Computed values

Formula, Space group, Case, Method, Remark, Result, experiment
chalcopyrite InCuTe₂, -, -, "an optimally tuned hybrid (PBE-based, with a spin-orbit correction)", -, "computed excess of the least direct gap over the band gap, by the optimally tuned hybrid 0.00 eV", -
TaScSr₂O₆, P2₁/c, -, a fit to the RPA's screening (on r2SCAN's bands), -, inverse range of the screening 1.42 Å⁻¹, -
GaSc₃S, Pnma, -, DFT-r2SCAN, -, volume 20 Å³/atom, -
Ca3In2O6, Pmc21, -, DFT-r2SCAN, -, static dielectric constant 15, -
Ca₅Ge₃O₁₁, P1̄, -, DFT-HSE06, -, computed band gap 5.2 eV, -
Cu₂GeTeS₂, Imm2, -, ensemble Monte Carlo (on r2SCAN's valleys corrected by HSE06), with couplings borrowed from higher states, drift velocity of electrons at 100 kV/cm 0.83 10⁷ cm/s, -
hexagonal Ge₂Sb₂Te₅, -, -, rev-vdW-DF2, -, formation energy -0.1 eV/atom, "formation enthalpy = -96.16 kJ/mol (layered tetradymite-like, 298 K, silver-saturated, extrapolated from 455-505 K, EMF of galvanic cells)"
ordered Mg₀.₂₅Zn₀.₇₅S, I4̄2m, -, DFT-HSE06, -, computed least direct gap 3.56 eV; density 3.51 g/cm³; energy above competing phases 13 meV/atom, "Mg0.25Zn0.75S (alloy, P63mc): band gap = 3.95 eV (film, 300 K, optical transmission)"
SnAs₂S₆, R3, (0001) face, r2SCAN+rVV10, -, surface energy 0.1 J/m2, -
Zn₃Pd, I4/mmm, -, DFT-r2SCAN, -, computed band gap 0.0 eV, -
Ga₅Nd₃SiO₁₄, P3, -, DFT-r2SCAN, 4f moments left out, net magnetic moment 0.0 μB/atom, -
CuTi₂Si₄, Cmcm, -, DFT-PBEsol, -, phonon-limited resistivity at 300 K 31 μΩ cm, -
CrPrCaO₄, Cmc2₁, -, "derived from Berry phases under strain for piezoelectricity (r2SCAN+U, with HSE06's ε∞)", -, sensing figure of a clamped film 1.6 GV/m, -
In₄Ba₅Sb₆, Pmmn, -, "r2SCAN+rVV10, without spin-orbit coupling, over all directions", -, mean electron effective mass 0.44 m_e, -
Cs2SnGe3O9, P63/m, (10-10) surface, DFT-r2SCAN, may be polar, surface energy 1.3 J/m2, -
Ag₄MgSc₃, P4/mmm, -, DFT-r2SCAN, -, net magnetic moment 0.0 μB/atom, -
B2 ZrCo, Pm-3m, -, time-dependent r2SCAN, -, main peak of electron energy loss by TDDFT 18.3 eV, -
Hf₂S₃, C2/m, -, DFT-r2SCAN, -, net magnetic moment 0.0 μB/atom, -
Al₄ZrC₄, P3̄m1, -, "hybrid HSE06, Reuss's bound at 300 K", -, Reuss bulk modulus at 300 K by HSE06 182.3 GPa, -
Al₂MgSiN₄, Pmn2₁, -, DFT-HSE06, -, computed band gap 5.7 eV, -
GaAs, -, -, DFT-HSE06, -, volume 23 Å³/atom, volume = 22.59 Å³/atom (diffraction)
VW, Pm-3m, -, DFT-r2SCAN, -, density 13.53 g/cm³; energy above competing phases 3 meV/atom; cohesive energy 6.40 eV/atom; states at Fermi level 0.86 per eV per atom, -
TiIn₂O₅, Pnma, -, "r2SCAN with the gap of HSE06, with independent particles", -, film's extinction coefficient k at 532 nm 0.00; film's refractive index n at 532 nm 2.21, -
Pd₄ErCa₃, Im3̄m, spin-orbit: if heavy, DFT-r2SCAN, -, "resistivity at 300 K of a square wire 8 nm wide in r2SCAN, with any correction for spin-orbit coupling 22.6 μΩ cm", -
Zr2CS MAX phase, P63/mmc, -, isotropic Eliashberg theory in r2SCAN, -, superconducting temperature by isotropic Eliashberg theory 0.0 K, -
eta2-AlCu, -, -, DFT-PBEsol, -, phonon-limited resistivity at 300 K along the best direction 4.00 μΩ cm; ratio of the highest to the lowest resistivity by direction 1.54; phonon-limited resistivity at 77 K by Ziman's formula 0.57 μΩ cm; rise of the phonon-limited resistivity with temperature at 300 K 0.384 % per K; Drude lifetime of the electrons at 300 K 22.7 fs; plasma energy in PBEsol 6.74 eV, -
Sn₃AuBa, I4mm, (100) face, DFT-r2SCAN, -, work function 3.7 eV, -
Ti₅Fe₇O₁₈, P1, -, "r2SCAN+U, with HSE06's ε∞", -, "highest vibration at Γ, with the longitudinal shift 752 cm⁻¹; largest principal refractive index 2.51", -
Sn₃Rh₄As, Pm, -, "the Boltzmann equation for a metal (on r2SCAN's electron-phonon coupling, with PBEsol's spin-orbit correction)", -, "mean free path of electrons at 300 K in r2SCAN, with any correction for spin-orbit coupling 4.0 nm; phonon-limited resistivity at 300 K 41.16 μΩ cm; resistivity at 300 K of a square wire 8 nm wide in r2SCAN, with any correction for spin-orbit coupling 30.0 μΩ cm; Drude lifetime of the electrons at 300 K in r2SCAN, with any correction for spin-orbit coupling 6.8 fs; ratio of the highest to the lowest resistivity by direction in r2SCAN, with any correction for spin-orbit coupling 5.49; phonon-limited resistivity at 300 K along the best direction in r2SCAN, with any correction for spin-orbit coupling 23.50 μΩ cm", -
Pt₂Gd₇Te₂, Imm2, -, DFT-r2SCAN, -, volume 28 Å³/atom, -
AlGa₃La₃, Imm2, -, r2SCAN+rVV10, -, shear modulus 31 GPa; Young's modulus 78 GPa, -
CuLa₂RbS₄, Cmcm, -, Boltzmann equation in r2SCAN, -, "share of the lattice thermal conductivity that is tunnelling between modes at 300 K by the Boltzmann equation in r2SCAN 9.58 %; ratio of the best direction's lattice thermal conductivity to the worst's at 300 K by the Boltzmann equation in r2SCAN 1.61; lattice thermal conductivity in r2SCAN at 300 K in the worst direction 1.34 W/(m K); mean width of the phonons, as a share of their frequency, at 300 K by the Boltzmann equation in r2SCAN 4.13 %; mean lattice thermal conductivity at 300 K by the Boltzmann equation in r2SCAN 1.70 W/(m K)", -